Simulation summary

With DFT-r2SCAN, we obtain for a (110)-oriented surface of fluorite-type cobalt disilicide (space group Fm-3m) (slab thickness = 7.5 Å) (remark: doubtful: it includes the strain energy of another functional's geometry) a surface energy of 1.9 J/m2.
Calculations on NaSbTe2 (space group C2/m) with DFT-PBEsol yield a calculated band gap of 0.7 eV. As measured, NaSbTe2 (alloy, Fm-3m) has a band gap of 0.47 eV.
With MACE-MPA-0+D3(BJ) (machine-learned potential), we obtain for a neutral Si-on-Hf antisite (site 1 of 2) in Hf2GeSiO8 (space group I-4) (24-atom cell, from the pure elements) a formation energy of 5.9 eV.
Calculations on a (110)-oriented surface of NiCu2 (space group Immm) (slab thickness = 10.2 Å) with PET-OMat-S (machine-learned potential) yield a surface energy of 1.6 J/m2.
Calculations on a (100)-oriented surface of Nb2WRuN3 (space group Imm2) (slab thickness = 8.4 Å) with PET-MAD-S 1.6 (machine-learned potential) yield a surface energy of 1.7 J/m2.
With DFT-PBEsol, we obtain for a (001)-oriented surface of Zr2N (space group P4_2/mnm) (slab thickness = 6.5 Å) a work function of 3.1 eV.
With DFT (LDA), we obtain for InAlS3 (space group P6_3/mmc) a volume of 20 Å³/atom.
Calculations on a (010)-oriented surface of Ba6SiGeI4 (space group Fdd2) (slab thickness = 3.6 Å) with DFT-PBE yield an electron affinity of 2.1 eV.